- YPdCd4 (No. 216): r2SCAN+SOC volume 21.1 Å³/atom
- YTaGa (No. 129): DFT (LDA) volume 20.5 Å³/atom
- Nb2TiSnS8 (No. 2): r2SCAN+D3(BJ) volume 20.7 Å³/atom
- MgCN2 (No. 166), under 8 GPa pressure: DFT-PBEsol volume 10.1 Å³/atom
- ScRhNiHg (No. 216): DFT-PBEsol volume 15.5 Å³/atom
- AlB2-type TaB2 (No. 191), (10-10) biaxial strain, ε = +2.4%: PET-MAD-S 1.6 (machine-learned potential) volume 9.4 Å³/atom; vs expt.: unstrained TaB2 (P6/mmm): volume 8.93 Å³/atom (diffraction)
- LaPt2In2B (No. 123): DFT (r2SCAN) volume 19.7 Å³/atom
- Ti4GaO2S (No. 187): MACE-MPA-0 (machine-learned potential) (remark: doubtful: it relaxed to a cell whose proportions differ from the given one's by over 8%) volume 12.7 Å³/atom